Calculated properties

According to GGA-PBEsol, InMo (space group Pm-3m) has a near-Fermi-level density of states (DOS, window half-width ≈ 0.4 eV) of 1.068 states/eV per atom and a mixing enthalpy (reference states: Mo and In, both in space group Im-3m) of 535.8 meV per atom.

At the GGA-PBE level, V(O)^{0} (next to 1 Si and 2 Sn) in Sn2GeSiO8 (space group Cmmm) (pure-element reservoirs, 24-atom supercell) shows a formation enthalpy of 3.38 eV.

At the GGA-PBE level, a neutral C vacancy (site 1 of 2) in 4H-SiC (space group P63mc) (32-atom cell) shows a computed largest energy gap near the Fermi level of 0.856 eV and a computed energy gap between occupied and unoccupied states of 0.076 eV. In experiments on undoped SiC (4H polytype, P63mc), the band gap is 3.26 eV.

At the PBE0@PBE level, the (1 1 0) face of Lu2Si2O7 (space group C2/m) (15.9 Å thin film) shows an IP of 8.46 eV.

At the LDA level, the (100) surface of Co2NiSi6 (space group I4/mmm) (7.6 Å film) (remark: doubtful: it includes the strain energy of another functional's geometry) shows a surface formation energy of 2.03 J m⁻².

According to r²SCAN, VCo3N (space group P4/mmm) has a magnetic moment per atom of 0.87 Bohr magnetons per atom.

At the GGA-PBEsol level, Fe(Zr) in cubic BaZrO3 (space group Pm-3m) (25% Fe doping) shows a total spin magnetic moment of the cell of 4 μB and a highest spin moment of any atom of 3.476 μB.

At the HSE level, the (1 1 0) face of zinc-blende ZnSe (8.1 Å thin film) shows a conduction band minimum below the vacuum level of 3.48 eV. In experiments on it, the electron affinity is 4.12 eV ((110) face, photoemission ionisation energy minus band gap).

At the SevenNet-0 (machine-learned potential) level, L10 PtNi shows a ΔHf of -0.11 eV per atom. When Pt0.5Ni0.5 (alloy, Fm-3m) is measured, the formation enthalpy is -9.264 kJ/mol (298 K, solid solution, from solid Pt and Ni).

According to r²SCAN, P(As) in NbAs (space group I41md) (sublattice concentration 1/18) (remark: doubtful) has a c of 11.73 Å.

According to GGA-PBE, the (1 1 0) face of Ti2PtZn (space group P4mm) (4.6 Å thin film) has a ⟨dNN⟩ of 2.597 Å, a slab thickness d between the centres of the outermost atoms of 3.014 Å and a shortest interatomic contact of 2.500 Å.

At the LDA level, a 2D sheet of Sb2SeTe2 (space group R3m) (layer number N = 1) shows a computed Eg^dir of 0.843 eV. In the lab, bulk Sb2SeTe2 (alloy, R-3m) shows a band gap of 0.24 eV (300 K, infrared transmission).

At the PET-OMat-S (machine-learned potential) level, C substituting for B in GdCo3B2 (space group P6/mmm) (1 in 12) shows an energy of substitution of 1.04 eV.

At the GGA-PBE level, ordered Sc0.5In0.5N (space group R-3m) shows a computed Eg^dir of 2.570 eV.

At the EAM (force field) level, Fe2CoPd (space group P4/mmm) shows a volume of 12.4 Å^3/atom.

At the rSCAN level, a (110)-oriented film of AlN (thickness t ≈ 11 Å) shows a conduction band minimum below the vacuum level of 2.82 eV.

At the MS2 level, V(Fe)^{0} in FeNi6Sb (space group P4/mmm) (pure-element reservoirs, 32-atom supercell) (remark: doubtful: it includes the strain energy of another functional's geometry) shows a formation enthalpy of 1.78 eV.

At the MEAM (force field) level, Mn2CoNi (space group P4/mmm) (remark: doubtful: it relaxed to a cell whose proportions differ from the given one's by over 8%) shows a softest optical mode frequency at q = 0 (negative if unstable) of 175.3 cm^-1.

According to AM05, a neutral Cd-on-Zn antisite in Cd2MgZnS3Te (space group Pm) (32-atom cell, from the pure elements) (remark: doubtful: it includes the strain energy of another functional's geometry) has a formation enthalpy of 0.32 eV.

According to SevenNet-l3i5 (machine-learned potential), Fe3Rh3Si2Ge (space group P-6) has a shear modulus (VRH average) of 40.07 GPa, an E_Hill of 110.6 GPa, a largest normal-mode wavenumber at the simulation cell's Brillouin-zone center of 399.9 cm^-1, a νH of 0.380, a longitudinal wave velocity of the polycrystalline aggregate of 5.058 km s⁻¹ and a transverse acoustic velocity vT in polycrystalline form of 2.227 km s⁻¹.

According to PBEsol+D3(BJ), V(Bi)^{0} (site 1 of 2) in a sheet of Bi2InSbTe6 (pure-element reservoirs, 20-atom supercell) (remark: doubtful: it includes the strain energy of another functional's geometry) has a formation enthalpy of 2.30 eV.

At the GGA-PBE level, Sb2NbVO10 (space group Pm) (remark: doubtful) shows a directionally averaged hole effective mass (harmonic mean) of 7.200 m0.

At the r²SCAN level, YLuO3 (space group P3m1) shows a volume of 13.2 Å^3/atom.

According to PET-MAD-S 1.6+D3(BJ) (machine-learned potential), Mg2CdHg3Te6 (space group C2) has a volume of 34.2 Å^3/atom.